Calculated properties

Q: What does MACE-MPA-0 (machine-learned potential) give for TiHfCN in Pmm2?
A: The isotropic shear modulus μ (Hill approximation) is 54.00 GPa, the Young's modulus E in the Hill approximation is 150.3 GPa, the Poisson's ratio (Hill) is 0.391, the polycrystalline longitudinal sound velocity is 5.759 km/s, the isotropic aggregate VS is 2.433 km/s and the elastic Debye temperature θD is 363.0 K.
Measurements on TiHfCN (alloy, Fm-3m) find a Poisson's ratio of 0.21 (sound velocity).

Q: What does PET-MAD-S 1.6 (machine-learned potential) give for hafnium ruthenium titanium nitride (HfRuTi2N2) in Pm?
A: The isotropic shear modulus μ (Hill approximation) is 119.4 GPa, the Young's modulus E in the Hill approximation is 300.9 GPa, the Poisson's ratio (Hill) is 0.261, the polycrystalline longitudinal sound velocity is 6.421 km/s, the isotropic aggregate VS is 3.654 km/s and the elastic Debye temperature θD is 521.2 K.

Task: estimate the PET-MAD-S 1.6 (machine-learned potential) result for ordered In0.6Ga0.4N in Imm2.
Answer: isotropic shear modulus μ (Hill approximation) 72.32 GPa, Young's modulus E in the Hill approximation 187.8 GPa, Poisson's ratio (Hill) 0.298, Vickers hardness predicted by an empirical model 10.92 GPa, polycrystalline longitudinal sound velocity 6.137 km/s and isotropic aggregate VS 3.291 km/s

Q: What does PBEsol give for K2TaNbO6 in Cm?
A: The isotropic shear modulus μ (Hill approximation) is 81.51 GPa, the Young's modulus E in the Hill approximation is 209.4 GPa, the Poisson's ratio (Hill) is 0.285, the polycrystalline longitudinal sound velocity is 6.813 km/s and the isotropic aggregate VS is 3.738 km/s.

Task: estimate the r2SCAN result for magnesium nickel oxide (MgNi2O3) in C2/m.
Answer: isotropic shear modulus μ (Hill approximation) 113.1 GPa, Young's modulus E in the Hill approximation 285.3 GPa, largest single-site spin moment (m_max) 1.612 μB, Poisson's ratio (Hill) 0.261, polycrystalline longitudinal sound velocity 7.784 km/s and isotropic aggregate VS 4.426 km/s

Task: estimate the EAM (force field) result for the Ta-Ti-Mo compound TaTiMo2 in C2/m.
Answer: isotropic shear modulus μ (Hill approximation) 85.55 GPa, Young's modulus E in the Hill approximation 224.5 GPa, Poisson's ratio (Hill) 0.312, polycrystalline longitudinal sound velocity 5.445 km/s, isotropic aggregate VS 2.846 km/s and elastic Debye temperature θD 372.1 K

Q: What does MACE-MPA-0 (machine-learned potential) give for ordered LaCo2As0.5P1.5 in Amm2?
A: The isotropic shear modulus μ (Hill approximation) is 42.13 GPa, the Young's modulus E in the Hill approximation is 112.0 GPa, the Poisson's ratio (Hill) is 0.329, the polycrystalline longitudinal sound velocity is 4.880 km/s, the isotropic aggregate VS is 2.465 km/s and the elastic Debye temperature θD is 324.4 K.

Task: estimate the PET-MAD-S 1.6 (machine-learned potential) result for ordered Mg0.5Hg0.25Zn0.25S in P-4m2.
Answer: isotropic shear modulus μ (Hill approximation) 21.40 GPa, Young's modulus E in the Hill approximation 57.49 GPa, elastic stiffness constant C11 96.25 GPa, elastic stiffness constant C12 33.67 GPa, elastic stiffness constant C13 53.21 GPa and elastic stiffness constant C33 78.07 GPa

Task: estimate the PBEsol result for lithium aluminum bismuth oxide (LiAl2BiO6) in R3.
Answer: isotropic shear modulus μ (Hill approximation) 86.88 GPa, Young's modulus E in the Hill approximation 218.9 GPa, elastic stiffness constant C11 296.4 GPa, elastic stiffness constant C12 113.7 GPa, elastic stiffness constant C13 73.26 GPa and elastic stiffness constant C33 262.3 GPa

Q: What does HSE06 give for strontium manganese palladium oxide (Sr4MnPdO6) in C2/m (remark: doubtful)?
A: The isotropic shear modulus μ (Hill approximation) is 55.00 GPa, the Young's modulus E in the Hill approximation is 139.3 GPa, the highest phonon frequency at q = 0 for the cell used in the calculation is 616.0 cm^-1, the Poisson's ratio (Hill) is 0.267, the polycrystalline longitudinal sound velocity is 5.564 km/s and the isotropic aggregate VS is 3.138 km/s.

Q: What does r2SCAN give for YInOSe2 in P4/nmm?
A: The isotropic shear modulus μ (Hill approximation) is 35.10 GPa, the Young's modulus E in the Hill approximation is 91.47 GPa, the elastic stiffness constant C11 is 138.5 GPa, the elastic stiffness constant C12 is 49.34 GPa and the elastic stiffness constant C13 is 49.79 GPa.

Task: estimate the PBEsol result for calcium magnesium silicide (CaMg3Si2) in Pn-3m.
Answer: isotropic shear modulus μ (Hill approximation) 32.27 GPa, Young's modulus E in the Hill approximation 79.50 GPa, highest phonon frequency at q = 0 for the cell used in the calculation 325.6 cm^-1, enthalpy of mixing ΔH_mix from the Fm-3m end members Mg2Si and Ca2Si 54.59 meV atom⁻¹, Poisson's ratio (Hill) 0.232 and polycrystalline longitudinal sound velocity 6.811 km/s

Task: estimate the PET-OMAD-S (machine-learned potential) result for magnesium germanide (Mg2Ge) in P4/nmm.
Answer: isotropic shear modulus μ (Hill approximation) 29.88 GPa, Young's modulus E in the Hill approximation 74.61 GPa, energy relative to the Fm-3m phase 77.26 meV atom⁻¹, Poisson's ratio (Hill) 0.248, polycrystalline longitudinal sound velocity 5.187 km/s and isotropic aggregate VS 3.001 km/s
Experiment gives Mg2Ge (Fm-3m) a shear modulus of 46.8 GPa (Voigt average from measured stiffnesses).

Task: estimate the SevenNet-0 (machine-learned potential) result for Cs3FCl2 in P-3m1.
Answer: isotropic shear modulus μ (Hill approximation) 5.04 GPa, Young's modulus E in the Hill approximation 13.60 GPa, elastic stiffness constant C11 21.25 GPa, elastic stiffness constant C12 14.52 GPa, elastic stiffness constant C13 11.20 GPa and elastic stiffness constant C33 20.18 GPa

Task: estimate the PET-OMat-S (machine-learned potential) result for zirconium titanium boride (ZrTi2B6) in R-3m.
Answer: isotropic shear modulus μ (Hill approximation) 228.2 GPa, Young's modulus E in the Hill approximation 516.5 GPa, elastic stiffness constant C11 573.1 GPa, elastic stiffness constant C12 50.14 GPa, elastic stiffness constant C13 117.1 GPa and elastic stiffness constant C33 400.1 GPa

Task: estimate the PBEsol result for CsYSe2 in R3m.
Answer: isotropic shear modulus μ (Hill approximation) 21.38 GPa, Young's modulus E in the Hill approximation 53.82 GPa, elastic stiffness constant C11 64.35 GPa, elastic stiffness constant C12 22.86 GPa and elastic stiffness constant C13 20.59 GPa

Q: What does MACE-MPA-0+D3(BJ) (machine-learned potential) give for rubidium sodium iridium chloride (Rb2NaIrCl6) in Fm-3m?
A: The isotropic shear modulus μ (Hill approximation) is 14.05 GPa, the Young's modulus E in the Hill approximation is 35.55 GPa, the elastic stiffness constant C11 is 49.44 GPa, the elastic stiffness constant C12 is 13.16 GPa, the elastic stiffness constant C44 is 11.83 GPa and the Poisson's ratio (Hill) is 0.265.

Task: estimate the PET-OMat-S (machine-learned potential) result for ordered Li3As0.5P0.5 in P-3m1 ((2+2) SL).
Answer: isotropic shear modulus μ (Hill approximation) 32.37 GPa, Young's modulus E in the Hill approximation 75.21 GPa, Poisson's ratio (Hill) 0.162, polycrystalline longitudinal sound velocity 6.338 km/s, isotropic aggregate VS 4.027 km/s and elastic Debye temperature θD 530.6 K

Q: What does PET-MAD-S 1.6 (machine-learned potential) give for K2Mg2PBi in P4mm?
A: The isotropic shear modulus μ (Hill approximation) is 19.32 GPa, the Young's modulus E in the Hill approximation is 46.45 GPa, the elastic stiffness constant C11 is 65.08 GPa, the elastic stiffness constant C12 is 5.49 GPa, the elastic stiffness constant C13 is 13.34 GPa and the elastic stiffness constant C33 is 41.72 GPa.

Q: What does MACE-MPA-0 (machine-learned potential) give for strontium zinc oxide (Sr5ZnO6) in C2/m?
A: The isotropic shear modulus μ (Hill approximation) is 44.63 GPa, the Young's modulus E in the Hill approximation is 110.9 GPa, the Poisson's ratio (Hill) is 0.242, the polycrystalline longitudinal sound velocity is 5.111 km/s, the isotropic aggregate VS is 2.980 km/s and the elastic Debye temperature θD is 386.5 K.

Q: What does MACE-MPA-0 (machine-learned potential) give for ordered Ge0.5Sn0.5S0.5Se0.5 in Cm?
A: The isotropic shear modulus μ (Hill approximation) is 7.78 GPa, the Young's modulus E in the Hill approximation is 20.09 GPa, the Poisson's ratio (Hill) is 0.292, the polycrystalline longitudinal sound velocity is 2.351 km/s, the isotropic aggregate VS is 1.274 km/s and the elastic Debye temperature θD is 142.5 K.

Q: What does MACE-MPA-0 (machine-learned potential) give for the Nb-V-Pd compound NbV2Pd3 in P4/mmm?
A: The isotropic shear modulus μ (Hill approximation) is 77.39 GPa, the Young's modulus E in the Hill approximation is 204.0 GPa, the elastic stiffness constant C11 is 316.4 GPa, the elastic stiffness constant C12 is 107.4 GPa, the elastic stiffness constant C13 is 137.4 GPa and the elastic stiffness constant C33 is 284.7 GPa.

Q: What does SevenNet-0 (machine-learned potential) give for the Co-Pt-Cu compound CoPt2Cu in P4/mmm?
A: The isotropic shear modulus μ (Hill approximation) is 52.01 GPa, the Young's modulus E in the Hill approximation is 142.0 GPa, the elastic stiffness constant C11 is 274.5 GPa, the elastic stiffness constant C12 is 122.0 GPa, the elastic stiffness constant C13 is 143.0 GPa and the elastic stiffness constant C33 is 223.7 GPa.

Task: estimate the PET-OMAD-S (machine-learned potential) result for Ca2ZnAl in Cmcm.
Answer: isotropic shear modulus μ (Hill approximation) 21.03 GPa, Young's modulus E in the Hill approximation 53.43 GPa, Poisson's ratio (Hill) 0.270, polycrystalline longitudinal sound velocity 4.745 km/s, isotropic aggregate VS 2.662 km/s and elastic Debye temperature θD 305.2 K

Task: estimate the SevenNet-l3i5 (machine-learned potential) result for Fe2Ni3Au in P4/mmm.
Answer: isotropic shear modulus μ (Hill approximation) 49.63 GPa, Young's modulus E in the Hill approximation 137.0 GPa, elastic stiffness constant C11 241.7 GPa, elastic stiffness constant C12 131.2 GPa, elastic stiffness constant C13 208.7 GPa and elastic stiffness constant C33 274.8 GPa

Q: What does PET-OMat-S (machine-learned potential) give for V2RhSi2 in P4/mbm?
A: The isotropic shear modulus μ (Hill approximation) is 94.68 GPa, the Young's modulus E in the Hill approximation is 240.2 GPa, the elastic stiffness constant C11 is 343.9 GPa, the elastic stiffness constant C12 is 127.3 GPa, the elastic stiffness constant C13 is 135.5 GPa and the elastic stiffness constant C33 is 171.7 GPa.

Q: What does PBEsol give for Rb2LuSbTe4 in P2/m?
A: The isotropic shear modulus μ (Hill approximation) is 17.27 GPa, the Young's modulus E in the Hill approximation is 43.42 GPa, the Poisson's ratio (Hill) is 0.257, the polycrystalline longitudinal sound velocity is 3.046 km/s and the isotropic aggregate VS is 1.741 km/s.

Q: What does GFN1-xTB (tight binding) give for lead tin telluride (Pb3SnTe4) in R-3m?
A: The isotropic shear modulus μ (Hill approximation) is 52.49 GPa, the Young's modulus E in the Hill approximation is 134.0 GPa, the elastic stiffness constant C11 is 172.5 GPa, the elastic stiffness constant C12 is 36.40 GPa, the elastic stiffness constant C13 is 89.37 GPa and the elastic stiffness constant C33 is 123.5 GPa.

Q: What does PBEsol give for BaMgPO4F in C2/c?
A: The isotropic shear modulus μ (Hill approximation) is 28.42 GPa, the Young's modulus E in the Hill approximation is 76.98 GPa, the Poisson's ratio (Hill) is 0.354, the polycrystalline longitudinal sound velocity is 5.395 km/s and the isotropic aggregate VS is 2.564 km/s.

Task: estimate the MACE-MPA-0 (machine-learned potential) result for AlNO4 in I-4.
Answer: isotropic shear modulus μ (Hill approximation) 32.04 GPa, Young's modulus E in the Hill approximation 82.65 GPa, elastic stiffness constant C11 121.2 GPa, elastic stiffness constant C12 12.78 GPa, elastic stiffness constant C13 55.76 GPa and elastic stiffness constant C33 105.0 GPa

Q: What does PET-OMAD-S (machine-learned potential) give for Ca4GeSe5 in I4?
A: The isotropic shear modulus μ (Hill approximation) is 30.87 GPa, the Young's modulus E in the Hill approximation is 76.14 GPa, the elastic stiffness constant C11 is 107.0 GPa, the elastic stiffness constant C12 is 24.56 GPa, the elastic stiffness constant C13 is 14.20 GPa and the elastic stiffness constant C33 is 108.6 GPa.

Q: What does SevenNet-l3i5 (machine-learned potential) give for Zr6CB5 in P4/mmm?
A: The isotropic shear modulus μ (Hill approximation) is 98.58 GPa, the Young's modulus E in the Hill approximation is 250.0 GPa, the elastic stiffness constant C11 is 306.2 GPa, the elastic stiffness constant C12 is 182.1 GPa, the elastic stiffness constant C13 is 46.52 GPa and the elastic stiffness constant C33 is 454.9 GPa.